DFT results

Li4NbO12Ta3 (space group R3) / r2SCAN+rVV10 / bulk modulus B: 135 GPa
AuBiCa (space group F-43m) / r2SCAN / bulk modulus B: 58 GPa
MgP3Rh6Si (space group P-6m2) / r2SCAN+rVV10 / bulk modulus B: 228 GPa
NbSSe (space group P-3m1) / r2SCAN+rVV10 / bulk modulus B: 48 GPa
antifluorite K2O (space group Fm-3m) / r2SCAN / bulk modulus B: 32 GPa
AuLaTl2 (space group Cmcm) / r2SCAN+rVV10 / bulk modulus B: 71 GPa
wurtzite AlN / r2SCAN / bulk modulus B: 210 GPa [observed: bulk modulus 201 GPa (ceramic, hot pressed, 1% porosity)]
cubic Dy2O3 / r2SCAN / bulk modulus B: 156 GPa [observed: bulk modulus 144 GPa (powder, sonic resonance)]
CrGa31Sb24As8 (space group Cm) / r2SCAN+rVV10 / bulk modulus B: 59 GPa
Ir4La8Sr (space group C2/m) / r2SCAN / bulk modulus B: 34 GPa
In2AlAs3 (space group I-4m2) / r2SCAN / bulk modulus B: 63 GPa
B4ScV (space group P6/mmm) / r2SCAN / bulk modulus B: 240 GPa
Cd2Rh (space group P4/mmm) / r2SCAN+rVV10 / bulk modulus B: 105 GPa
In31Sb32Zr (space group P-43m) / r2SCAN+rVV10 / bulk modulus B: 46 GPa
O6ScV2 (space group Cm) / r2SCAN+U / bulk modulus B: 139 GPa
LiSb2Te4 (space group R-3m) / r2SCAN+rVV10 / bulk modulus B: 33 GPa
Hf11N12 (space group P-1) / PBEsol / bulk modulus B: 265 GPa
GeLi2S3TeZn (space group P1) / r2SCAN+rVV10 / bulk modulus B: 42 GPa
Mo4Ta2W3 (space group P-3m1) / r2SCAN / bulk modulus B: 273 GPa
Os5Pt (space group Cmmm) / r2SCAN / bulk modulus B: 393 GPa
GdLuO3 (space group Pnma) / r2SCAN / bulk modulus B: 160 GPa
Fe6InN2Zn (space group Fm-3m) / r2SCAN+rVV10 / bulk modulus B: 185 GPa
Mn11Pd21 (space group P4/mmm) / r2SCAN / bulk modulus B: 152 GPa
Fe3Ge2 (space group R-3m) / r2SCAN / bulk modulus B: 123 GPa
Rb2NaCeF6 (space group Fm-3m) / r2SCAN+U / bulk modulus B: 38 GPa
Ca3PdSb2 (space group Pnma) / r2SCAN+rVV10 / bulk modulus B: 48 GPa
Pr2ZnBi4 (space group P-4m2) / r2SCAN+rVV10 / bulk modulus B: 59 GPa
Ga6MgNi6 (space group P6/mmm) / r2SCAN / bulk modulus B: 147 GPa
FeSe3Ta (space group P21/m) / r2SCAN+rVV10 / bulk modulus B: 34 GPa
Ca4MnO6 (space group R-3c) / r2SCAN / bulk modulus B: 125 GPa
Sc3HgO (space group Pm-3m) / r2SCAN+rVV10 / bulk modulus B: 119 GPa
SrCaNi (space group P21/m) / r2SCAN+rVV10 / bulk modulus B: 20 GPa